DFT results

At the r2SCAN0 level, rock-salt VN (Fm-3m) shows a volume per atom of 9.2 A^3/atom. Experiment gives it a volume of 8.77 Å³/atom (diffraction).